crystal	space group	case	theory	remark	result	measured
PdTaCu2Te4	P-42m	(100) surface plane	r²SCAN	-	surface energy 0.39 J m-2	-
AlGa7Li5NaSb2Te12	P1	-	HSE	-	calculated band gap including spin-orbit coupling 1.73 eV	-
AlLa3C	Pm-3m	-	r²SCAN+rVV10	-	E_f -0.28 eV per atom	-
Al5Sr4SiAsO12	I-4	-	r²SCAN	-	E_f -3.10 eV per atom	-
Cs2SiAsP	C2/m	-	r²SCAN+rVV10	-	ρ_calc 3.96 g/cm³; energy relative to competing phases -1 meV/atom; cohesion energy 3.23 eV per atom	-
Ga4PtCs6S10	C2/m	(001) surface plane	r²SCAN	-	surface energy 0.14 J m-2	-
alpha-gallia	-	-	r²SCAN+rVV10	-	B_0 240 GPa	bulk modulus 220 GPa (powder, synchrotron X-ray diffraction in a diamond-anvil cell)
Ir2LaSi	I4_1/amd	-	r²SCAN	-	cell volume per atom 19.0 Å^3/atom	-
RbCsSe2	Pmc2_1	(010) surface plane	r²SCAN+rVV10	-	semilocal IP 2.56 eV; semilocal electron affinity χ = E_vac − E_C 1.03 eV	-
Mg2Sc7InZrTe14Se2	R3m	interstitial Cu	r²SCAN	in a cell of 27 atoms, may include the filling of a band	Cu binding energy (one added atom) -0.23 eV	-
MgCuGa2	Cmcm	(131) surface	r²SCAN	-	surface energy 0.99 J m-2	-
Be3(PO4)2	Fdd2	-	HSE	-	E_f -2.63 eV per atom	-